DFT results

In experiments on KTiO(AsO4) (Pna21), a = 13.138, b = 6.582, c = 10.787 Å (diffraction, on the paper's own axes). DFT-r2SCAN gives potassium titanyl arsenate (Pna2_1, orthorhombic) a lattice constant a of 13.142 Å, a lattice constant b of 6.587 Å and a lattice constant c of 10.782 Å.
Experimentally, LiInS2 (Pna21) has a = 6.874, b = 8.033, c = 6.462 Å (orthorhombic wurtzite-type (beta-NaFeO2 type), Pna21 setting, X-ray diffraction, on the paper's own axes). PBE+D3 gives beta-NaFeO2-type lithium thioindate a lattice constant a of 6.881 Å, a lattice constant b of 7.983 Å and a lattice constant c of 6.477 Å.
As measured, Nd3Ni13B2 (P6/mmm) has a = 5.005, c = 10.904 Å (hexagonal, X-ray diffraction). BLYP gives Nd3Ni13B2 (P6/mmm, hexagonal) a lattice constant a of 5.126 Å and a lattice constant c of 11.103 Å.
In experiments on BaAg2SnS4 (I222), a = 6.885, b = 7.122, c = 8.136 Å (single crystal, single-crystal X-ray diffraction, on the paper's own axes). r²SCAN+rVV10 predicts that BaAg2SnS4 (I222, orthorhombic) has a lattice constant a of 6.854 Å, a lattice constant b of 7.139 Å and a lattice constant c of 8.085 Å.
In the lab, Zn4Si2O7(OH)2·H2O (Imm2) shows a = 8.388, b = 10.718, c = 5.131 Å (diffraction, on the paper's own axes). B3LYP gives hemimorphite (Zn4Si2O7(OH)2·H2O) a lattice constant a of 8.519 Å, a lattice constant b of 10.798 Å and a lattice constant c of 5.175 Å.
In the lab, ZrCo (Pm-3m) shows a = 3.181 Å (CsCl type). HSEsol gives CsCl-type zirconium cobalt a lattice constant a of 3.206 Å.
DFT-PBEsol gives boron sulfide-I a lattice constant a of 4.101 Å and a lattice constant c of 18.826 Å.
Experimentally, ReSi (P213) has a = 4.774 Å. rev-vdW-DF2 predicts that FeSi-type rhenium monosilicide has a lattice constant a of 4.788 Å.
In the lab, CdO (Fm-3m) shows a = 4.694 Å (298 K). r²SCAN+rVV10 gives B1 cadmium oxide a lattice constant a of 4.687 Å.
In the lab, WOCl4 (I4) shows a = 8.48, c = 3.99 Å. B3LYP gives tungsten oxytetrachloride (I4, tetragonal) (remark: it relaxed far from the starting structure) a lattice constant a of 11.794 Å and a lattice constant c of 4.068 Å.
Experiment gives ThOTe (P4/nmm) a = 4.117, c = 7.529 Å (100 K, diffraction). revPBE predicts that thorium oxytelluride (P4/nmm, tetragonal) (remark: it relaxed far from the starting structure) has a lattice constant a of 4.047 Å and a lattice constant c of 12.336 Å.
In the lab, Ag (Fm-3m) shows a = 4.078 Å (fcc, 293 K). DFT-PBEsol predicts that Ag (Fm-3m) has a lattice constant a of 4.054 Å.
In the lab, CdCO3 (R-3c) shows a = 4.92, c = 16.298 Å (calcite type (otavite), 299 K, X-ray diffraction). r²SCANh gives calcite-type cadmium carbonate a lattice constant a of 4.929 Å and a lattice constant c of 16.287 Å.
In experiments on BiCuOSe (P4/nmm), a = 3.921, c = 8.913 Å (ZrCuSiAs-type tetragonal, powder, XRD refinement). rev-vdW-DF2 gives bismuth copper oxyselenide (P4/nmm, tetragonal) a lattice constant a of 3.934 Å and a lattice constant c of 9.018 Å.
Experiment gives HfZn2 (Fd-3m) a = 7.32 Å (experimental value quoted from Drašner and Blažina). vdW-DF2 predicts that C15 HfZn2 (Fd-3m) has a lattice constant a of 7.517 Å.
Experiment gives CdSiAs2 (I-42d) a = 5.884, c = 10.882 Å (chalcopyrite, 298 K). revPBE gives chalcopyrite cadmium silicon arsenide a lattice constant a of 6.021 Å and a lattice constant c of 11.146 Å.
As measured, GdFe2 (Fd-3m) has a = 7.389 Å (MgCu2 type, X-ray diffraction). vdW-DF3-opt2 predicts that C15 GdFe2 (Fd-3m) has a lattice constant a of 7.203 Å.
In the lab, Ba3MgTa2O9 (P-3m1) shows a = 5.773, c = 7.094 Å (hexagonal perovskite, B-site ordered, ceramic, powder XRD). r²SCAN+D4 predicts that barium magnesium tantalate (P-3m1, trigonal) has a lattice constant a of 5.769 Å and a lattice constant c of 7.089 Å.
In experiments on V2O3 (R-3c), a = 4.952, c = 14.005 Å (corundum, 298 K). DFT-PBEsol predicts that corundum-type V2O3 (R-3c) has a lattice constant a of 4.775 Å and a lattice constant c of 14.233 Å.
When CaZrO3 (Pm-3m) is measured, a = 4.02 Å (diffraction). BLYP gives cubic perovskite calcium zirconate a lattice constant a of 4.168 Å.
r²SCAN+D3 gives MnGeP2 (I-42d) (remark: D3 may have made this false) a lattice constant a of 5.547 Å and a lattice constant c of 10.511 Å.
In experiments on NbI5 (P-1), a = 7.591, b = 10.322, c = 6.977 Å (X-ray diffraction, on the paper's own axes). vdW-DF3-opt2 gives niobium pentaiodide (P-1, triclinic) a lattice constant a of 6.958 Å, a lattice constant b of 7.537 Å, a lattice constant c of 10.247 Å, a cell angle α of 108.93 degrees, a cell angle β of 90.84 degrees and a cell angle γ of 116.42 degrees.
Measurements on CsF (Fm-3m) find a = 6.014 Å (NaCl structure, 298 K). DFT-r2SCAN predicts that rock-salt CsF (Fm-3m) has a lattice constant a of 6.013 Å.
Measurements on GaBO3 (R-3c) find a = 4.566, c = 14.176 Å (100 K, diffraction). DFT-r2SCAN predicts that calcite-type gallium borate (R-3c, rhombohedral) has a lattice constant a of 4.572 Å and a lattice constant c of 14.198 Å.